Computed values

compound; space group; system; functional; remark; result; experimental value
nickel selenide; P42/mmc; -1.5% [001] uniaxial strain; r2SCAN+SOC; doubtful: the average over energy may be far from the value at the Fermi level itself, and can even change the other way; density of states within about 0.2 eV of the Fermi level 0.328 states/eV per atom; -
Cu3VSeS3; R3m; -; PBEsol; -; volume 19.3 Å³/atom; -
InSbTe3; Cc; -; PBE; -; volume 38.5 Å³/atom; -
Ca2PbSnO6; Pmm2; -; PBE; -; calculated band gap 0.39 eV; -
Ti3Mo3Co7; R3m; -; MACE-MPA-0 (machine-learned potential); -; "shear modulus (Hill average) 70.90 GPa; Young's modulus (Hill average) 189.7 GPa; elastic constant C11 302.9 GPa; elastic constant C12 152.5 GPa; elastic constant C13 133.5 GPa; elastic constant C33 310.1 GPa"; -
CoCuPt; P63/mmc; -; MACE-MPA-0 (machine-learned potential); without LO-TO splitting; top optical phonon 226 cm-1; -
SrCaO2; R-3m; under an applied pressure of 4 GPa; PBEsol; -; calculated smallest direct gap 3.494 eV; -
PZT 50/50; P4/mmm; -; PBEsol; -; "density 8.189 g/cm³; mean distance to the nearest neighbour 2.139 Å; lattice constant a 4.052 Å; lattice constant c 8.020 Å; mean distance from the Zr site to its 6 nearest neighbours 2.053 Å"; -
Hf9WFe3P; P63/mmc; -; PBE; -; "lattice constant a 8.455 Å; lattice constant c 8.355 Å"; -
NbVO5; Pmn21; uniaxially strained by -3% along [010], zero transverse strain; PBE; -; calculated smallest direct gap 1.891 eV; -
zinc metasilicate; R32; -; LDA; doubtful; hole mass (harmonic mean over directions) 1.329 m_e; -
GaB2N2P; P3m1; cell parameters taken from AlB2N2P; r2SCAN; -; calculated band gap 0.86 eV; -
orthorhombic tridymite (SiO2); C2221; +0.5% uniaxial strain along [100]; PBEsol; doubtful; hole mass (harmonic mean over directions) 2.322 m_e; -
2H-copper scandium oxide; -; (0001) biaxial strain, ε = -2%; rigid-ion Morse (force field); -; volume 12.3 Å³/atom; unstrained CuScO2 (P63/mmc): volume = 12.77 Å³/atom (100 K, diffraction)
Ba2ZrTiO6; Fm-3m; -; MACE-MPA-0 (machine-learned potential); without LO-TO splitting; top optical phonon 737 cm-1; -
Ga5P2As2Sb; Imm2; -; r2SCAN; -; mean electron mass 0.08 m_e; -
In2BSbAs2; Imm2; (001) biaxial strain, ε = -2.25%; PET-OMAD-S (machine-learned potential); -; volume 23.6 Å³/atom; -
L12 Ni3Ge; -; under an applied pressure of 2 GPa; SCAN; doubtful; density of states within about 0.2 eV of the Fermi level 0.489 states/eV per atom; -
Ga5Al3N8; Cm; -; PBEsol; -; mean electron mass 0.22 m_e; -
Pb3GeSn2; Imm2; (010) biaxial strain, ε = +1.5%; MACE-MPA-0 (machine-learned potential); -; "energy relative to the unstrained cell 1.864 meV/atom; mean in-plane stress, positive in tension 0.540 GPa"; -
InGaN2; P3m1; -1.2% [1-100] uniaxial strain; PET-MAD-S 1.6 (machine-learned potential); -; "energy relative to the unstrained cell 1.300 meV/atom; uniaxial stress, positive in tension -2.490 GPa"; -
MgZnSe2; P3m1; -; PBEsol; -; "elastic constant C13 36.61 GPa; elastic constant C33 97.11 GPa; elastic constant C44 15.03 GPa; Poisson's ratio (Hill average) 0.344; longitudinal speed of sound in a polycrystal 4.358 km/s; transverse speed of sound in a polycrystal 2.125 km/s"; -
Ag3In2Sn; P4/mmm; -; MACE-MPA-0 (machine-learned potential); -; "elastic constant C44 2.19 GPa; Poisson's ratio (Hill average) 0.457; longitudinal speed of sound in a polycrystal 2.655 km/s; transverse speed of sound in a polycrystal 0.751 km/s; elastic Debye temperature 91.38 K"; -
WMo; Cmmm; +1% biaxial strain in the (010) plane; PET-OMat-S (machine-learned potential); -; volume 16.2 Å³/atom; -